B2 CoZr (Pm-3m); r2SCAN; rigidity modulus 67 GPa; elastic modulus (E) 173 GPa; vs lab value: shear modulus 49.2 GPa (polycrystal, 296 K, ultrasonic), Young's modulus 132 GPa (polycrystal, 296 K, ultrasonic)
AgSSb (Pnma); r²SCAN+rVV10; rigidity modulus 10 GPa; elastic modulus (E) 28 GPa
Co<sub>3</sub>Lu<sub>2</sub>Si<sub>5</sub> (C2/c); r2SCAN; rigidity modulus 95 GPa; elastic modulus (E) 237 GPa
Fe7Ni5 (Cmmm); r2SCAN; rigidity modulus 64 GPa; elastic modulus (E) 171 GPa
Ge3Te4 (R-3m); r2SCAN; rigidity modulus 4 GPa; elastic modulus (E) 12 GPa
CaNaP (P-62m); r2SCAN; rigidity modulus 35 GPa; elastic modulus (E) 83 GPa
ilmenite-type LiNbO<sub>3</sub>; r2SCAN; rigidity modulus 41 GPa; elastic modulus (E) 106 GPa; vs lab value: LiNbO3 (R3c): Young's modulus 170 GPa; LiNbO3 (trigonal, R3c): shear modulus 66.86 GPa (single crystal, 298 K, Hill average of single-crystal constants, adiabatic, ultrasonic pulse)
Ba2CaI6 (P21/c); r²SCAN+rVV10; rigidity modulus 9 GPa; elastic modulus (E) 23 GPa
Cu<sub>8</sub>Ga (I4/mmm); r2SCAN; rigidity modulus 52 GPa; elastic modulus (E) 141 GPa
AlCaSi<sub>2</sub> (P-3m1); r2SCAN; rigidity modulus 40 GPa; elastic modulus (E) 99 GPa
TiW<sub>3</sub> (Fm-3m); r2SCAN; rigidity modulus 89 GPa; elastic modulus (E) 241 GPa
SbTi<sub>3</sub> (I4/mcm); r2SCAN; rigidity modulus 61 GPa; elastic modulus (E) 156 GPa